Simulation summary

Crystal	Space group	Case	observed	Theory	Remark	Mean atomic volume [Å^3/atom]
tetragonal CsPb4As3	P4/mmm, no. 123	-	-	PBE	-	37
Ge2Si3	Imm2	-	-	PBE	-	22
orthorhombic Ga2B2N3As	Pmm2, no. 25	-	-	rVV10	-	15
trigonal ordered GaP0.5As0.5	P3m1, no. 156	+1.6% (0001) biaxial strain	-	MACE-MPA-0+D3(BJ) (machine-learned potential)	-	22
wurtzite CuI	P63mc	-	volume = 28.51 Å³/atom (diffraction)	LDA	-	26
monoclinic PtVGeSi	Pm, no. 6	-	-	PBEsol	-	15
orthorhombic barium titanate	Amm2, no. 38	3 GPa	BaTiO3 (Amm2) at ambient pressure: volume = 12.87 Å³/atom (diffraction)	rigid-ion Morse (force field)	doubtful	13
rhombohedral ordered Si0.5Ge0.5	R-3m, no. 166	-	-	SevenNet-0 (machine-learned potential)	-	22
monoclinic FeNi4	C2/m, no. 12	uniaxially strained by +1.6% along [100]	-	CHGNet 0.3.0 (machine-learned potential)	-	11
rhombohedral Fe2Ni3	R-3m, no. 166	+1.5% (0001) biaxial strain	-	MACE-MPA-0 (machine-learned potential)	-	12
tetragonal ordered Sn0.25Si0.75	P-4m2, no. 115	-	-	PBEsol	-	23
orthorhombic Mo3ReS8	Pmm2, no. 25	-1.5% (010) biaxial strain	-	PBE+D3(BJ)	-	17
orthorhombic silicon sesquioxide	Cmcm, no. 63	-	-	LDA	-	10
orthorhombic CoNi3	Cmmm, no. 65	+1% (001) biaxial strain	-	MACE-MPA-0 (machine-learned potential)	-	11
cubic gallium antimonide	-	+2% (001) biaxial strain	-	SevenNet-l3i5 (machine-learned potential)	-	30
trigonal Ge2SbAlS5	P3m1, no. 156	-	-	rev-vdW-DF2	-	21